DFT results

Hg3STe2 (#8) | r2SCAN | cell length a: 7.740 Å | unit-cell parameter b: 13.49 Å | c-axis lattice parameter: 7.368 Å
Sc3Se2 (Pnma), Zr substituting for Sc (site 2 of 3), 1 in 24 | r2SCAN | cell length a: 10.48 Å | unit-cell parameter b: 3.694 Å | c-axis lattice parameter: 10.30 Å | doped-site bond distance d_avg, averaged over the 4 nearest neighbours: 2.815 Å | relative variation of the volume per atom: -0.101 %
Pt2Si3 (#194) | r2SCAN | cell length a: 3.908 Å | c-axis lattice parameter: 12.02 Å [lab value: Pt2Si3 (P63/mmc): a = 3.841, c = 11.924 Å (film, X-ray diffraction)]
Sr2Au3AgGa4 (#21), Cu_Au (5-fold site), 1 in every 9 substituted | r2SCAN | cell length a: 6.279 Å | unit-cell parameter b: 6.315 Å | c-axis lattice parameter: 10.66 Å | doped-site bond distance d_avg, averaged over the 5 nearest neighbours: 2.480 Å | relative variation of the volume per atom: -1.194 %
Ta4NbW11 (#115) | r2SCAN | cell length a: 4.528 Å | c-axis lattice parameter: 12.81 Å
La2Sc2In2O (I4/mmm), Pb substituting for In, 1 in 10 | r2SCAN | cell length a: 4.548 Å | c-axis lattice parameter: 16.85 Å | doped-site bond distance d_avg, averaged over the 9 nearest neighbours: 3.257 Å | relative variation of the volume per atom: 0.001 %
ordered Zr0.5Ti0.5F3 (#166), Sc_Zr, 1 in every 4 substituted | PBEsol | cell length a: 5.710 Å | c-axis lattice parameter: 13.97 Å | doped-site bond distance d_avg, averaged over the 6 nearest neighbours: 2.019 Å | relative variation of the volume per atom: -1.775 %
delafossite copper indium oxide (#166), Se_O, 1 in every 14 substituted | r2SCAN | cell length a: 3.352 Å | c-axis lattice parameter: 17.68 Å | mean separation between the doped site and its nearest neighbour (NN): 2.105 Å | relative variation of the volume per atom: 4.901 %
Ga4N2AsSb (#115) | r2SCAN | cell length a: 3.620 Å | c-axis lattice parameter: 10.76 Å
Fe5Pt4Ni7 (Pmmm) | r2SCAN | cell length a: 3.664 Å | unit-cell parameter b: 3.671 Å | c-axis lattice parameter: 14.71 Å
Cs2LiRhCl6 (P-3m1), S substituting for Cl, 1 in 18 | HSE06 | cell length a: 7.310 Å | c-axis lattice parameter: 6.143 Å | doped-site bond distance d_avg, averaged over the 2 nearest neighbours: 2.396 Å | relative variation of the volume per atom: 0.388 %
NbTi3Si3Ge (#6) | PBEsol | cell length a: 4.404 Å | unit-cell parameter b: 3.581 Å | c-axis lattice parameter: 7.532 Å
Ta2MoCo9 (#123), Fe_Co (site 3 of 4), 1 in every 36 substituted | r2SCAN | cell length a: 3.584 Å | c-axis lattice parameter: 10.76 Å | doped-site bond distance d_avg, averaged over the 12 nearest neighbours: 2.548 Å | relative variation of the volume per atom: 0.042 %
Hf2TiGeO8 (#10) | r2SCAN | cell length a: 4.676 Å | unit-cell parameter b: 3.075 Å | c-axis lattice parameter: 9.350 Å
Cu4CrSe4 (#121) | PBEsol | cell length a: 5.488 Å | c-axis lattice parameter: 11.14 Å
ordered Cd0.625Hg0.375Se0.25Te0.75 (#25), P_Te (site 2 of 4), 1 in every 12 substituted | r2SCAN | cell length a: 4.547 Å | unit-cell parameter b: 18.25 Å | c-axis lattice parameter: 6.357 Å | doped-site bond distance d_avg, averaged over the 4 nearest neighbours: 2.502 Å | relative variation of the volume per atom: -2.288 %
delafossite YCuO2 (R-3m), Mn substituting for Cu, 1 in 7 | HSE06 | cell length a: 3.529 Å | c-axis lattice parameter: 17.14 Å | doped-site bond distance d_avg, averaged over the 2 nearest neighbours: 1.859 Å | relative variation of the volume per atom: 0.505 %
Cd6S4SeTe (R3) | r2SCAN | cell length a: 7.390 Å | c-axis lattice parameter: 20.87 Å
ordered Sn0.5Ge0.5Sb2Te4 (#6) | rVV10 | cell length a: 7.604 Å | unit-cell parameter b: 4.393 Å | c-axis lattice parameter: 14.31 Å | density ρ: 5.996 g cm⁻³ | average nearest-neighbor distance: 3.034 Å | β (conventional cell): 100.2 degrees
La3Al2I2 (#2), Si_Al (3-fold site), 1 in every 8 substituted | PBEsol | cell length a: 4.256 Å | unit-cell parameter b: 9.995 Å | c-axis lattice parameter: 11.06 Å | doped-site bond distance d_avg, averaged over the 3 nearest neighbours: 2.518 Å | relative variation of the volume per atom: -0.567 %
RbAgSiF6 (#149) | r2SCAN | cell length a: 5.778 Å | c-axis lattice parameter: 5.331 Å
Mn3SnC (#221) | PBEsol | cell length a: 3.840 Å [lab value: a = 3.981 Å (295 K, X-ray powder diffraction)]
ordered In1.5Al0.5O3 (#187), N_O (next to 4 In), 1 in every 18 substituted | r2SCAN | cell length a: 3.424 Å | c-axis lattice parameter: 12.10 Å | doped-site bond distance d_avg, averaged over the 4 nearest neighbours: 2.244 Å | relative variation of the volume per atom: 0.652 %
Ti2CrPt2CuAl2 (P-4m2), Mg substituting for Ti, 1 in 8 | r2SCAN | cell length a: 4.286 Å | c-axis lattice parameter: 6.149 Å | doped-site bond distance d_avg, averaged over the 8 nearest neighbours: 2.676 Å | relative variation of the volume per atom: 0.164 %
Mg9Si5 (#176), Ge_Si (site 2 of 3), 1 in every 10 substituted | r2SCAN | cell length a: 7.146 Å | c-axis lattice parameter: 12.30 Å | doped-site bond distance d_avg, averaged over the 7 nearest neighbours: 2.758 Å | relative variation of the volume per atom: 0.279 %
rock-salt thorium mononitride | r2SCAN | cell length a: 5.169 Å | density ρ: 11.83 g cm⁻³ | average nearest-neighbor distance: 2.584 Å | minimum atomic pair distance r_min: 2.584 Å [lab value: a = 5.158 Å (NaCl-type, 298 K, recommended average), density = 11.9 g/cm³]
K2CdGeSe4 (I-4) | HSE06 | cell length a: 7.543 Å | c-axis lattice parameter: 8.816 Å | density ρ: 3.834 g cm⁻³ | average nearest-neighbor distance: 2.653 Å | minimum atomic pair distance r_min: 2.364 Å
Al5N4As (Cm) | r2SCAN | cell length a: 5.538 Å | unit-cell parameter b: 16.78 Å | c-axis lattice parameter: 3.195 Å
Fr3Bi (Fm-3m) | r2SCAN | cell length a: 9.595 Å | density ρ: 6.602 g cm⁻³ | average nearest-neighbor distance: 4.155 Å | minimum atomic pair distance r_min: 4.155 Å
ordered Cd0.125Zn0.875Te (#156) | HSE06 | cell length a: 4.370 Å | c-axis lattice parameter: 28.83 Å
Pb2SnSSe2 (#164), Ag_Sn, 1 in every 4 substituted | r2SCAN | cell length a: 4.227 Å | c-axis lattice parameter: 10.48 Å | doped-site bond distance d_avg, averaged over the 6 nearest neighbours: 2.929 Å | relative variation of the volume per atom: -2.924 %
TaNbV2O10 (P1) | HSE06 | cell length a: 3.701 Å | unit-cell parameter b: 7.490 Å | c-axis lattice parameter: 7.583 Å